Calculations on Li3LuAt6 (#12) with DFT-HSE06 yield a HSE06 frequency of the strongest IR mode of 132 1/cm, an IR intensity of the strongest mode (HSE06) of 790 km/mol per formula unit, a total IR intensity per unit volume (HSE06) of 6.93 km/mol per Å³, a HSE06 IR intensity ratio I_max/ΣI of 31 % and a HSE06 maximum zone-center phonon frequency without the non-analytical term correction of 239 1/cm.
Calculations on ZnMnO2 (#122) with DFT-HSE06 yield a HSE06 frequency of the strongest IR mode of 387 1/cm, an IR intensity of the strongest mode (HSE06) of 1360 km/mol per formula unit, a total IR intensity per unit volume (HSE06) of 40.07 km/mol per Å³, a HSE06 IR intensity ratio I_max/ΣI of 68 % and a HSE06 maximum zone-center phonon frequency without the non-analytical term correction of 534 1/cm.
Calculations on delafossite CuGaO2 (R-3m) with DFT-HSE06 yield a HSE06 frequency of the strongest IR mode of 379 1/cm, an IR intensity of the strongest mode (HSE06) of 1386 km/mol per formula unit, a total IR intensity per unit volume (HSE06) of 47.57 km/mol per Å³, a HSE06 IR intensity ratio I_max/ΣI of 66 % and a HSE06 maximum zone-center phonon frequency without the non-analytical term correction of 729 1/cm. Experimentally, CuGaO2 (R-3m) has a highest zone-centre phonon of 729 cm⁻¹ (rhombohedral delafossite, Raman spectroscopy).
With HSE06+D3, we obtain for orthorhombic SnS (#62) (remark: relaxed again to a c axis 6% shorter than its try's, with a line 90% as strong at 188 cm⁻¹) a HSE06 frequency of the strongest IR mode of 158 1/cm.
With DFT-HSE06, we obtain for Na2NiTiO4 (#13) (remark: with a line 91% as strong at 281 cm⁻¹) a HSE06 frequency of the strongest IR mode of 335 1/cm.